Calculated properties

| Compound | Symmetry | Case | expt. | Theory | Remark | Result |
|---|---|---|---|---|---|---|
| ZrHfPb₂O₆ | Fm3̄m | - | - | MACE-MPA-0 (machine-learned potential) | without LO-TO splitting | highest-frequency Γ mode without LO–TO splitting 800 cm⁻¹ |
| Nb₂Hg₂O₇ | Fd3̄m | ε_biax = +1% in the (001) plane, all other strains zero | - | PBEsol | without LO-TO splitting | highest-frequency Γ mode without LO–TO splitting 848 cm⁻¹ |
| M-yttrium orthotantalate | C2/c | - | b = 10.922 Å (powder X-ray diffraction, on the paper's own axes); YTaO4 (phase not stated): density = 7.5 g/cm³ (Nb-activated phosphor) | PBEsol | - | a 6.939 angstrom; b 10.90 angstrom; unit-cell edge length c 5.039 angstrom; density 7.652 g/cm³; average distance from each atom to its closest neighbor 1.961 angstrom; ∠(a, c) of the conventional cell 130.5 deg |
| VZrN₂ | P3̄m1 | ε_biax = -4.5% in the (0001) plane, all other strains zero | - | PBEsol | - | average distance from each atom to its closest neighbor 2.072 angstrom; smallest first-neighbour distance of vanadium 2.014 angstrom; longest V bond length in the first coordination shell 2.014 angstrom |
| ordered NiSi₀.₂₅Ge₀.₇₅ | Pm | under biaxial strain of +1% in the (001) plane | - | PBE | - | a 5.404 angstrom; b 3.479 angstrom; unit-cell edge length c 5.736 angstrom; density 7.405 g/cm³; average distance from each atom to its closest neighbor 2.343 angstrom; smallest first-neighbour distance of germanium 2.352 angstrom |
| Ho9Cr4Pd | P63/mmc | - | - | PBE | - | ΔEf 0.1 eV per atom |
| NiCo₂Si₆ | P3̄m1 | under 4 GPa | - | PBEsol | - | atomic volume 12 A^3/atom |
| WTaSi₂ | P4/mmm | - | - | MACE-MPA-0 (machine-learned potential) | - | atomic volume 16 A^3/atom |
| ScGaLa₂O₆ | R3̄ | - | - | MACE-MPA-0 (machine-learned potential) | - | atomic volume 13 A^3/atom |
| SnFe₃ | Fm3̄m | - | SnFe3 (P63/mmc): net moment = 1.7 μB/atom (at 2 K, by SQUID magnetometry, on a single crystal) | PW91 | - | net magnetization 1.6 Bohr magnetons per atom |
| ordered GaP₀.₅As₀.₅ | P3m1 | - | GaP0.5As0.5 (alloy, F-43m): band gap = 2.0 eV (300 K) | PBEsol | - | calculated electronic band gap 0.8 eV |
| HfSeO | - | atomically thin sheet, under an in-plane biaxial strain of +1% | - | PBEsol | doubtful | E_vac − E_CBM 2.5 eV |